At the TASK level, Ba$_4$PoTe$_3$ (space group Pm$\bar{3}$m, #221) (biaxially strained by +2.4% in the (001) plane, cell otherwise fixed) shows a computed E$_g$ (direct) of 3.088 eV. According to DFT (r2SCAN), chalcopyrite MgSiAs$_2$ (space group I$\bar{4}$2d, #122) (-3% (001) biaxial strain) has a lowest optical-branch frequency at the BZ center (negative for an imaginary mode) of 79.66 cm⁻¹. According to DFT (PBEsol), SrTiO3 (space group R3c) has a lattice parameter a of 5.507 Å, a c of 13.46 Å, a mass per unit volume of 5.169 g/cm3 and a ⟨d$_{NN}$⟩ of 2.045 Å. Measurements on SrTiO3 (Pm-3m) find a density of 5.13 g/cm³ (specific gravity). At the WC level, Zn$_5$HgS$_2$Te$_4$ (space group P3m1, #156) (remark: doubtful: it includes the strain energy of another functional's geometry) shows an E$_{form}$ of -0.4 eV per atom. At the DFT (r2SCAN) level, double perovskite MgLa$_2$GeO$_6$ shows a volume per atom of 12 A^3/atom. According to G0W0+BSE, MgB2GeO6 (space group R-3) has an E$_B$ of the lowest-lying direct exciton of 0.874 eV, a spectral position of the lowest-energy bright exciton of 6.857 eV and a real part of the complex refractive index at 589 nm with excitonic effects of 1.802. According to hybrid DFT (HSE06), TiTa$_2$Nb$_3$ (space group P4/mmm, #123) has a volume per atom of 18 A^3/atom. According to PBEsol+U, V$_2$MoO$_8$ (space group Cmm2, #35) (-2% (001) biaxial strain) has a computed E$_g$ (direct) of 1.899 eV. According to DFT (r2SCAN), Sc$_2$IrSn (space group P4/mmm, #123) has a ρλ along the c-axis of 12.71 10⁻¹⁶ Ω m². At the hybrid DFT (HSE06) level, BaZnGa (space group P6$_3$/mmc, #194) shows an E$_{form}$ of -0.3 eV per atom. According to AM05, CoS (space group F$\bar{4}$3m, #216) has a volume per atom of 15 A^3/atom. Experiment gives CoS (P63/mmc) a volume of 12.66 Å³/atom (diffraction). At the DFT (r2SCAN) level, TiW$_2$CN$_2$ (space group P3m1, #156) (remark: doubtful: the cells may be in different spin or electronic states, so their differences needn't come from the stated change) shows a N(E) within ~0.2 eV of E$_F$ of 0.360 states/eV per atom.